{"formula": "ZrGeO4 (zirconium orthogermanate)", "sg": "Cmmm, No. 65", "xc": "PBEsol", "bulk modulus [GPa]": 218, "experiment": "ZrGeO4 (I41/a): bulk modulus 238 GPa (high-pressure angle-dispersive powder X-ray diffraction)"}
{"formula": "In4GaP5", "sg": "R3m", "xc": "revTPSS", "remark": "doubtful: it includes the strain energy of another functional's geometry", "formation energy [eV per atom]": -0.2}
{"formula": "BeCd2Se3", "sg": "P3m1", "xc": "LDA", "mean electron effective mass [electron masses]": 0.10}
{"formula": "Cu3PS4", "sg": "Pmn21", "case": "-1.5% biaxial strain in the (010) plane", "xc": "r2SCAN+D3(BJ)", "volume [Å³ per atom]": 17, "experiment": "unstrained Cu3PS4 (Pmn21): volume 17.52 Å³/atom (diffraction)"}